Calculated properties

DFT-r2SCAN predicts that TiCuAl3 [P4/mmm] has an energy relative to competing phases of 28 meV atom⁻¹. rev-vdW-DF2 predicts that AgSnF$_{7}$ [No. 2] has a density of 4.52 g/cm³ and an energy relative to competing phases of 35 meV atom⁻¹. DFT-r2SCAN predicts that a (10-10)-oriented surface of Zr$_{3}$W$_{2}$Ga$_{3}$B [No. 193] has an E$_{vac}$ − E$_{F}$ of 5.05 eV. Experimentally, InPS4 (I-4) has a band gap of 3.44 eV. DFT-HSE06 predicts that InPS$_{4}$ [No. 82] has a computed electronic band gap of 3.46 eV. DFT-PBE predicts that a (010)-oriented surface of CrB-type yttrium monosilicide has an E$_{vac}$ − E$_{F}$ of 2.42 eV. Our DFT code (PBE, five facets) gives ScOs (B$_{2}$) under conditions of osmium richness 0.2 a {100} facet fraction of 100 %, an average work function of 2.84 eV and an average surface stress of -0.195 N/m. DFT-r2SCAN predicts that CeAlSi$_{2}$ [No. 164] has a volume per atom of 20.8 A^3/atom. DFT-r2SCAN predicts that EuAlSiH [P3m1] has an elongation of the Wulff polyhedron of 1, a flatness of the Wulff construction of 1.18, a mean surface energy of the equilibrium morphology of 1.08 J m⁻², a nanoparticle formation energy (size 5 nm) of -0.417 eV per atom, a sphericity Ψ of the equilibrium particle shape of 0.95 and a {0001} Wulff area fraction of 14 %. Measurements on YTaO4 (P2/c) find a volume of 12.25 Å³/atom (diffraction). DFT-r2SCAN gives scheelite-type yttrium orthotantalate a volume per atom of 12.3 A^3/atom. DFT-r2SCAN gives tetragonal barium yttrium tantalate an enthalpy of formation of -3.48 eV per atom. DFT-r2SCAN predicts that LiZn(CO$_{3}$)(OH) [No. 31] has a computed electronic band gap of 4.51 eV. Our DFT code (r2SCAN) predicts that SnO, doped with 10^17 cm⁻³ Tl, grown at 300 °C with anion share 1 has a log10 of the hole concentration in cm⁻³ of 19.35, a log₁₀ solid solubility (cm⁻³) of 19.32 and a dopant supersaturation of -0.297 eV. DFT-HSE06 gives NaLaS2 [C2] a computed smallest direct gap of 3.33 eV. DFT-r2SCAN predicts that cubic Laves phase PuNi2 [Fd-3m] has a total magnetic moment per atom of 0.00 Bohr magnetons per atom. DFT-r2SCAN predicts that CsPd$_{2}$Cu$_{2}$As$_{2}$ [No. 194] has a total magnetic moment per atom of 0.00 Bohr magnetons per atom. band alignment in G0W0 (on r2SCAN's bands) predicts that a (001)-oriented surface of zirconium nitride bromide [No. 59] has an E$_{vac}$ − E$_{VBM}$ (G0W0, lowest-energy surface) of 7.45 eV and a depth of the G0W0 quasiparticle conduction band edge below the vacuum level of 4.31 eV. DFT-r2SCAN predicts that a (21-30)-oriented surface of HfZr$_{2}$ [No. 187] has a specific surface energy of 2.02 J m⁻². DFT-r2SCAN predicts that double perovskite Cs$_{2}$KInF$_{6}$ has a density of 4.46 g/cm³, an energy relative to competing phases of -39 meV atom⁻¹ and a cohesive energy of 4.01 eV per atom. r2SCAN+U predicts that Ba$_{5}$Ni$_{3}$Ga$_{2}$O$_{14}$ [No. 164] has a computed electronic band gap of 1.01 eV. DFT-r2SCAN predicts that RaNiSi [No. 64] has an enthalpy of formation of -0.41 eV per atom. HSE (33% exact exchange) with PBEsol spin-orbit shift gives zinc-doped GaAs with a dopant concentration of 10^18.65 cm⁻³, grown at 900 °C and anion share 0.5 an acceptor binding energy of 0.0236 eV. Quantum ESPRESSO (PBE, equivalent core) gives NC–Si–NH–Si(O)–Cl dimers at −1% strain a N(1s) core-electron binding energy shift of -1.22 eV and a Si 2p binding energy shift of the left atom of 1.36 eV. DFT-PBE predicts that a (100)-oriented surface of BaMo$_{4}$P$_{4}$ [No. 65] has a specific surface energy of 0.58 J m⁻². DFT-PBE gives Nb$_{3}$Rh$_{17}$ [No. 166] a density of 11.61 g/cm³, an energy relative to competing phases of 23 meV atom⁻¹, a cohesive energy of 6.21 eV per atom and a DOS at E$_{F}$ of 1.14 per eV per atom. r2SCAN+rVV10 predicts that Lu$_{2}$HgS$_{4}$ [No. 62] has an enthalpy of formation of -1.71 eV per atom. DFT-r2SCAN gives CsThAu$_{4}$ [No. 191] a density of 10.94 g/cm³, an energy relative to competing phases of 15 meV atom⁻¹, a cohesive energy of 3.96 eV per atom and a DOS at E$_{F}$ of 0.58 per eV per atom. DFT-PBE gives PaO$_{2}$F [No. 164] a total magnetic moment per atom of 0.00 Bohr magnetons per atom. In the lab, NaCl (Fm-3m) shows a formation enthalpy of -411.15 kJ/mol (halite, 298 K). DFT-r2SCAN predicts that rock-salt NaCl [No. 225] has an enthalpy of formation of -2.10 eV per atom. Our DFT code (PBE, five facets) predicts that ZrRu (B2) at Ru richness 0.2 has a {100} facet fraction of 21.0 %, an average work function of 3.25 eV and an average surface stress of 2.15 N/m. HSE06+D3 predicts that NaPbIO$_{6}$ [No. 149] has a volume per atom of 13.7 A^3/atom. DFT-r2SCAN predicts that CaAcGe3 [Cmcm] has a total magnetic moment per atom of 0.00 Bohr magnetons per atom. r2SCAN+rVV10 predicts that CsIrPtSb$_{2}$ [No. 119] has a volume per atom of 27.2 A^3/atom.